DFT results

[HSE06@PBE] SnC2O6 in No. 21, external pressure of 2.5 GPa: theoretical band gap = 3.67 eV
[DFT-PBEsol] GeCSi6 in No. 8, -3.6% biaxial strain parallel to (100): volume = 17.1 Å³ per atom
[MACE-MPA-0+D3(BJ) (machine-learned potential)] LuBiAl2O6 in No. 123, external pressure of 7.5 GPa: lowest optical phonon at the zone centre (negative if imaginary) = -257.7 cm⁻¹
[PBE+D3(BJ)] MoSeTe in No. 160, +2% biaxial strain parallel to (0001): volume = 22.3 Å³ per atom
[DFT-PBE] BaAl2NbO6 in No. 155 (remark: doubtful: it includes the strain energy of another functional's geometry): energy of formation = -2.44 eV per atom
[DFT-PBE] Sb in Pm-3m: mean Fermi velocity = 15.84 10⁵ m/s, shear modulus (Hill average) = 25.59 GPa, Young's modulus (Hill average) = 66.40 GPa, elastic constant C11 = 139.7 GPa, elastic constant C12 = 11.97 GPa, elastic constant C44 = 12.35 GPa [experiment: Sb (R-3m): Young's modulus = 77.9 GPa (298 K); Sb (trigonal, R-3m): shear modulus = 20 GPa]
[DFT-PBE] SnSi3Ge4 in No. 38, external pressure of 1 GPa: longest distance from Ge to its first shell of neighbours = 2.598 Å, change in volume = -1.531 %
[DFT-PBE] ZrTaSe4, sheet: lattice constant a = 3.632 Å, lattice constant b = 6.311 Å, mean distance to the nearest neighbour = 2.633 Å, height between the outermost atoms = 3.282 Å, shortest distance from Ta to its first shell of neighbours = 2.617 Å, longest distance from Ta to its first shell of neighbours = 2.629 Å
[DFT-PBEsol] α-germanium telluride, -2.4% biaxial strain parallel to (0001), zero out-of-plane strain: energy relative to the unstrained cell = 13.02 meV/atom, mean in-plane stress, positive in tension = -3.411 GPa
[DFT-PBEsol] WMo2S4TeSe, sheet, -1.5% biaxial strain in its plane: energy relative to the unstrained cell = 7.108 meV/atom, mean in-plane stress, positive in tension = -2.503 N/m
[DFT (r2SCAN)] Cu3Au-type PtNi3, external pressure of 8 GPa: net moment = 0.68 μB per atom [experiment: PtNi3 (Cu3Au type (L1_2), ordered, Pm-3m) at ambient pressure: saturation moment per atom = 0.38 μB (annealed, ordered; extrapolated to 0 K)]
[DFT (r2SCAN)] Al3PAsSb in No. 156: hole mass (harmonic mean over directions) = 0.266 m_e, shear modulus (Hill average) = 41.54 GPa, Young's modulus (Hill average) = 104.3 GPa, elastic constant C11 = 132.5 GPa, elastic constant C12 = 42.11 GPa
[MACE-MPA-0 (machine-learned potential)] Li2Fe3TeO8 in No. 186, +0.75% biaxial strain parallel to (0001): volume = 11.3 Å³ per atom
[DFT-PBEsol] RuSi2 in No. 225: volume = 14.9 Å³ per atom
[DFT-PBE] MnCd in Pm-3m: density of states within about 0.4 eV of the Fermi level = 0.647 states/eV per atom, largest spin moment on one atom = 3.731 μB
[DFT-PBEsol] MnFe2Pd4Ni5 in No. 99, -3.6% biaxial strain parallel to (110): lattice constant a = 3.716 Å, lattice constant c = 10.31 Å, density = 10.37 g/cm³, mean distance to the nearest neighbour = 2.470 Å, shortest distance from Fe to its first shell of neighbours = 2.387 Å, longest distance from Fe to its first shell of neighbours = 2.722 Å
[DFT-PBE] ε-iron monosilicide: volume = 11.0 Å³ per atom
[DFT-PBEsol] germanium dioxide in No. 141: static permittivity = 11.7 [experiment: GeO2 (phase not stated): static permittivity = 7.44 (in the basal plane, 298 K, infrared)]
[hybrid DFT (HSE06)] Sb2Se2Te, sheet (remark: doubtful): electron affinity = 4.24 eV
[PBE+D3] Ge2CO2 in No. 119, -3% biaxial strain parallel to (001): theoretical band gap = 1.61 eV
[WC] SnZnSeTe, sheet (remark: doubtful: it includes the strain energy of another functional's geometry): energy of formation = -0.23 eV per atom
[hybrid DFT (HSE06)] Ca3SiS in Imma: theoretical smallest direct gap = 1.092 eV
[DFT (LDA)] θ-alumina, -1.6% [010] uniaxial strain: theoretical smallest direct gap = 5.182 eV [experiment: unstrained Al2O3 (α (sapphire), R-3c): band gap = 8.8 eV]
[DFT (r2SCAN)] TiSn3S8 in No. 166: mean electron mass = 0.58 electron masses
[HSE03] chromium sulfide bromide in No. 59: largest spin moment on one atom = 2.876 μB [experiment: ordered moment = 3.09 μB (for Cr, at 1.8 K, by neutron diffraction, on a powder)]
[rev-vdW-DF2] ScGe2SbTe5 in No. 156, -1.5% biaxial strain parallel to (0001): lattice constant a = 4.151 Å, lattice constant c = 17.27 Å, density = 6.122 g/cm³, mean distance to the nearest neighbour = 2.916 Å, shortest distance from Ge to its first shell of neighbours = 2.889 Å, longest distance from Ge to its first shell of neighbours = 3.078 Å
[DFT-PBEsol] Au2ClI in P3m1: density = 8.000 g/cm³, lattice constant c = 7.296 Å, mean distance from the Au site to its 4 nearest neighbours = 2.665 Å
[DFT (r2SCAN)] InAl3AsBi3 in No. 8, +2.4% biaxial strain parallel to (001): longest distance from Al to its first shell of neighbours = 2.823 Å, strain normal to the (001) plane = -2.006 %
[DFT (LDA)] germanium monosulfide in No. 160, +1.5% biaxial strain parallel to (0001): energy relative to the unstrained cell = 3.220 meV/atom, mean in-plane stress, positive in tension = 1.850 GPa
[DFT-PBE] TaVN2 in Pmm2: volume = 9.9 Å³ per atom
[MACE-MPA-0 (machine-learned potential)] gallium selenide in No. 140: energy of formation = -0.45 eV per atom [experiment: GaSe (phase not stated): formation enthalpy = -38.5 kcal/mol, or -0.835 eV/atom (298 K)]
[HSE06@PBE] MgCdCl4, sheet, -2% uniaxial strain in its plane, at right angles to a shortest lattice vector: ionization potential = 8.84 eV